PET-MAD-S 1.6 (machine-learned potential) predicts that cubic K₂SnBr₆ [Fm3̄m] (-0.5% biaxial strain in the (110) plane) has an E(ε) − E(0) of 0.150 meV per atom and an average in-plane normal stress (+ tensile, − compressive) of -0.148 GPa. DFT-PBE predicts that VRuSb [F4̄3m] (on the lattice of NbRuSb) has a mean nearest-neighbour (NN) spacing of 2.675 Å and a V-site bond length averaged over the 4 nearest neighbours of 2.675 Å. DFT-r2SCAN predicts that AlN [P6̄m2] has an average volume per atom of 8.8 Å³/atom. Experiment gives AlN (P63mc) a volume of 10.43 Å³/atom (diffraction). rigid-ion Morse (force field) predicts that ZrSiO4 [R-3m] (at 2 GPa) has an average volume per atom of 23.3 Å³/atom. In the lab, ZrSiO4 (I41/amd) at ambient pressure shows a volume of 10.94 Å³/atom (diffraction). DFT-PBEsol gives HgBe5Te6 [Cm] a hole effective mass (harmonic mean over directions) of 0.277 mₑ, a polycrystalline shear modulus in the Voigt-Reuss-Hill approximation of 33.35 GPa, an E_VRH of 83.60 GPa, a VRH Poisson's ratio of 0.254 and an aggregate compressional wave velocity V_P of 4.149 km/s. PET-OMAD-S (machine-learned potential) predicts that Sn2Ge5Si [Pm] (+1.5% uniaxial strain along [100]) has an average volume per atom of 25.3 Å³/atom. PBEsol+D3(BJ) predicts that Bi₂Te₂S [R3̄m] (+3.6% biaxial strain in the (0001) plane) has an E(ε) − E(0) of 17.04 meV per atom and an average in-plane normal stress (+ tensile, − compressive) of 2.504 GPa. DFT-PBE gives PtNiGeSi [Pm] (+1.5% uniaxial strain along [010], other dimensions held) a mean nearest-neighbour (NN) spacing of 2.427 Å, a shortest bond length from Pt to its first coordination sphere of 2.462 Å and a maximum first-shell bond length around platinum of 3.075 Å. DFT-PBEsol predicts that NaCO2 [P21/c] (-1% uniaxial strain along [010]) (remark: doubtful) has a hole effective mass (harmonic mean over directions) of 5.655 mₑ. PET-OMAD-S+D3(BJ) (machine-learned potential) predicts that monoclinic InSe has a K_0 of 49 GPa. As measured, it has a bulk modulus of 44 GPa (equation-of-state fit). DFT-r2SCAN gives rock-salt RbBr (+2% biaxial strain in the (001) plane) a hole effective mass (harmonic mean over directions) of 1.514 mₑ. rSCAN gives GaAlPSb [R3m] (remark: doubtful) a density of states within about 0.2 eV of the Fermi energy of 0.016 states/eV per atom. PET-MAD-S 1.6 (machine-learned potential) gives CdSn₃S₄ [R3̄m] a K_0 of 60 GPa. DFT (LDA) gives FeNiS₄ [P2/m] (+0.5% uniaxial strain along [100]) a density of states within about 0.2 eV of the Fermi energy of 0.554 states/eV per atom, an E(ε) − E(0) of 0.190 meV per atom and an axial stress under uniaxial loading (tensile positive) of 1.041 GPa. AM05 predicts that a nanosheet of InGaSeTe (-1.2% biaxial strain in its plane) (remark: doubtful) has an E_vac − E_CBM of 4.25 eV. PET-OMat-S (machine-learned potential) predicts that Cs₂AlGaS₄ [C2] (+1.2% biaxial strain in the (001) plane) has an E(ε) − E(0) of 0.638 meV per atom and an average in-plane normal stress (+ tensile, − compressive) of 0.251 GPa. PET-OMat-S+D3(BJ) (machine-learned potential) gives YAl₃N₄ [P3m1] an E_form of -1.40 eV per atom. DFT-PBEsol predicts that Pb₂HfTiO₆ [P4/mmm] has a conduction-band effective mass of 0.73 mₑ. DFT (LDA) predicts that Ir has an average volume per atom of 13.8 Å³/atom. Measurements on Ir (Fm-3m) find a volume of 14.15 Å³/atom (diffraction). DFT-PBEsol gives Zn2Ga3AlO8 [R-3m] (-0.75% biaxial strain in the (0001) plane) a hole effective mass (harmonic mean over directions) of 1.944 mₑ, an E(ε) − E(0) of 1.581 meV per atom and an average in-plane normal stress (+ tensile, − compressive) of -3.029 GPa. PET-MAD-S 1.6 (machine-learned potential) predicts that Al₂AsP [P2₁/m] has an E_form of -0.36 eV per atom. DFT (LDA) predicts that TiCu [P63/mmc] has a net magnetization of 0.26 μB per atom. EAM (force field) predicts that MgCu₂ Laves phase (at 10 GPa) has a lowest Γ-point phonon frequency excluding acoustic modes (imaginary reported as negative) of 102.3 cm⁻¹. PET-OMAD-S (machine-learned potential) predicts that AgCuAs₂S₂ [Pmc2₁] has a lowest Γ-point phonon frequency excluding acoustic modes (imaginary reported as negative) of 28.79 cm⁻¹. DFT-PBE predicts that In₃GaSbAs₃ [Pm] (-1.5% biaxial strain in the (001) plane) has an E(ε) − E(0) of 3.988 meV per atom and an average in-plane normal stress (+ tensile, − compressive) of -1.428 GPa. DFT-PBEsol gives ZrTaSi₄ [F222] (on the lattice of TiTaSi4) a density of states within about 0.2 eV of the Fermi energy of 0.201 states/eV per atom. LAK gives NbMoSe₂Te₂ [P6̄m2] a density of states within about 0.2 eV of the Fermi energy of 0.777 states/eV per atom. PBE+D3 predicts that Ga₂NAs [P3m1] (+1% biaxial strain in the (10-10) plane) has a density of states within about 0.2 eV of the Fermi energy of 0.151 states/eV per atom, a ⟨v_F⟩ of 3.926 10⁵ m/s, an E(ε) − E(0) of 1.903 meV per atom and an average in-plane normal stress (+ tensile, − compressive) of 1.657 GPa. PBE+D3(BJ) gives CaSnO2I2 [P4mm] (at 2 GPa) a unit-cell parameter a of 3.807 Å, a c lattice constant of 8.811 Å, a ρ_calc of 5.780 g/cm3, a mean nearest-neighbour (NN) spacing of 2.539 Å and a Sn-site bond length averaged over the 4 nearest neighbours of 2.105 Å. optB88-vdW gives Cd2SSe [R-3m] a calculated band gap of 0.00 eV. PET-MAD-S 1.6 (machine-learned potential) predicts that GaBSb₂ [R3m] (remark: without LO-TO splitting) has a top zone-centre optical mode of 545 cm⁻¹. DFT-PBE predicts that HfTi3Si2Ge2 [Pm] has a density of states within about 0.2 eV of the Fermi energy of 0.285 states/eV per atom.